GGA-PBEsol run on CoAu5 (P4/mmm), -0.75% biaxial strain in the (001) plane finished: relative change in the (001) interplanar spacing = 1.223 %
r2SCAN+D3(BJ) run on InSbSSe2 (P3m1), -0.5% uniaxial strain along [11-20] finished: optical absorption threshold at 10 per micron = 1.762 eV, reflectance at 589 nm = 47.96 %, index of refraction n for 589 nm light = 4.637, 589 nm extinction coefficient = 1.966, index of refraction n for 193 nm light = 1.063, 193 nm extinction coefficient = 1.643
GGA-PBEsol run on PtFePdNi (P2/m, #10) finished: theoretical band gap E_g = 0.00 eV
r²SCAN run on Co3Al2 (R-3m, #166), +1.6% [0001] uniaxial strain, lateral dimensions fixed finished: mean distance to the closest neighbouring atom = 2.471 angstrom, shortest Al nearest-neighbour distance = 2.475 angstrom, longest center-to-vertex distance in the Al coordination polyhedron = 2.616 angstrom
MS-PBEl run on Cs5CoSeO2 (P4/mmm, #123) finished: maximum spin magnetic moment on a single atom = 1.798 μB
HSE run on Na2MoF6 (P-31m), +1.5% biaxial strain in the (10-10) plane, other dimensions held finished: theoretical band gap E_g = 2.27 eV
MACE-MPA-0 (machine-learned potential) run on Rh3GaGe2 (P6/mmm, #191) finished: E_f = -0.45 eV atom⁻¹
revTPSS run on Pb3Y2MoO9 (P-3m1, #164) finished: theoretical direct band gap = 2.233 eV
HSE06+D3 run on C26H8F4N4S2 (P21/c, #14), at 1.5 gigapascals finished: cell length a = 7.725 angstrom, unit cell dimension b = 6.770 angstrom, c lattice constant = 18.43 angstrom, mass per unit volume = 1.802 g/cc, mean distance to the closest neighbouring atom = 1.237 angstrom, shortest N nearest-neighbour distance = 1.155 angstrom [observed: C26H8F4N4S2 (P21/c): a = 7.963, b = 7.062, c = 19.111 Å (on the paper's own axes)]
GGA-PBEsol run on TaTiSi3C5 (Cm) finished: electronic density of states near the Fermi level (within about 0.2 eV) = 0.184 states/eV per atom
GGA-PBEsol run on Ni5Sn (Cmmm, #65), biaxial ε_∥ = +1%, (001) plane finished: mean atomic volume = 11.8 Å³/atom
PBEsol+SOC run on SrCuTeO6 (P-31m, #162) finished: magnetic moment = 0.06 Bohr magnetons per atom
r2SCAN+D3(BJ) run on ZrTeFI (R3m, #160) finished: mean atomic volume = 25.2 Å³/atom
GGA-PBEsol run on Cd2SeTe (P-4m2, #115), ε_[100] = +2%, uniaxial finished: mean atomic volume = 31.3 Å³/atom
r²SCAN run on Rb2LiInH6 (Fm-3m) (remark: without LO-TO splitting) finished: highest-frequency Γ mode without LO–TO splitting = 1360 cm^-1
MS0 run on NbAu5 (Cmmm) finished: electronic density of states near the Fermi level (within about 0.2 eV) = 0.761 states/eV per atom
r²SCAN run on Gd6TaO12 (R-3, #148) finished: electronic density of states near the Fermi level (within about 0.4 eV) = 0.226 states/eV per atom, spin polarization near E_F = 95.31 %, maximum spin magnetic moment on a single atom = 6.725 μB
BLYP run on BaSrCo4O8 (P-3, #147), ε_[0001] = +1.5%, uniaxial finished: theoretical band gap E_g = 0.00 eV
PET-OMat-S (machine-learned potential) run on LaSrZn2Sn2 (P-3m1, #164) (remark: without LO-TO splitting) finished: highest-frequency Γ mode without LO–TO splitting = 187 cm^-1
BEEF-vdW run on Pt2Pd3Si4 (P3m1, #156), at 10 gigapascals finished: electronic density of states near the Fermi level (within about 0.2 eV) = 0.347 states/eV per atom
EAM (force field) run on TaCo2Al5 (I4/mmm, #139), at 6 gigapascals (remark: doubtful: it relaxed to a cell whose proportions differ from the given one's by over 8%) finished: mean atomic volume = 14.5 Å³/atom
GGA-PBEsol run on Nb2TaMo (Fm-3m, #225), keeping the Nb2WMo lattice finished: mean distance to the closest neighbouring atom = 2.771 angstrom, average distance from the Ta site to its 8 nearest neighbors = 2.771 angstrom
GGA-PBEsol run on BaRhPb3 (I4mm) (remark: without LO-TO splitting) finished: highest-frequency Γ mode without LO–TO splitting = 177 cm^-1
PBEsol+SOC run on NbFeIrNi (Pmmm, #47) finished: magnetic moment = 0.39 Bohr magnetons per atom